A film with its surfaces parallel to the (001) planes of O2 Si1 (~9 Å thick, outermost O replaced by Se) was studied in r2SCAN, where its ionization energy equals 6.79 eV.
Within SevenNet-l3i5 (machine-learned potential), Pd2GeSi in Pmn21 is found to have a volume of 15.9 A^3/atom.
When RuSb2 (Pnnm) is measured, the formation enthalpy is -50.4 kJ/mol (give or take 0.016, by direct synthesis calorimetry). Within LAK, marcasite-type RuSb2 in Pnnm (remark: doubtful: it includes the strain energy of another functional's geometry) is found to have a ΔEf of -0.23 eV atom⁻¹.
Ga substituting for Ge in BeGeAs2 in R3m (1 in 7) was studied in PET-MAD-S 1.6 (machine-learned potential), where its substitutional energy equals -0.63 eV.
A (100)-oriented surface of La1 Si1 in Cmcm (slab thickness = 9.2 Å) was studied in PBE, where its surface energy per unit area equals 1.23 J/m².
Within PBE0@PBE, a film with its surfaces parallel to the (110) planes of In1 Sb1 (~9 Å thick, outermost Sb replaced by As) is found to have a calculated band gap of 1.79 eV.
Experimentally, B4C (R-3m) has a band gap of 2.0 eV (icosahedral). rhombohedral B4C was studied in HSE06, where its calculated largest energy gap near the Fermi level equals 2.549 eV and its calculated HOMO-LUMO gap equals 2.549 eV.
Within PBE, the (001) surface of Y2HfO5 in Cmcm (5.4 Å film) is found to have a calculated band gap of 2.52 eV.
Within PBEsol, Ga8 Li1 Na1 in C2/m is found to have an electronic DOS in a window of about ±0.2 eV centered on the Fermi energy of 0.208 states/eV per atom.
Pd1 S1 Se1 in Pca21 was studied in PBEsol, where its ΔEf equals -0.29 eV atom⁻¹.
In5GaP2As4 in Pm was studied in PBE, where its lattice parameter a equals 7.409 angstrom, its unit cell dimension b equals 4.262 angstrom and its c lattice constant equals 10.47 angstrom.
D023 ZrAl3 was studied in r2SCAN, where its electronic DOS in a window of about ±0.2 eV centered on the Fermi energy equals 0.251 states/eV per atom.
The (0001) surface of trigonal Te in P3121 (9.9 Å film) was studied in PBE+D3(BJ), where its surface energy per unit area equals 0.63 J/m².
Within PBE, the (11-20) surface of Ge2TeSe in R3m (6.1 Å film) (remark: doubtful: it includes the strain energy of another functional's geometry) is found to have a surface energy per unit area of 0.35 J/m².
A 2D form of Sc2 Se1 Te2 in R-3m (1L nanosheet) was studied in rev-vdW-DF2, where its ionization energy equals 5.37 eV.
Si-site B (next to 1 Ge and 3 Sn) in Ge1 Si2 Sn1 in R3m (1 out of 14) was studied in PET-OMat-S (machine-learned potential), where its substitutional energy equals 0.47 eV.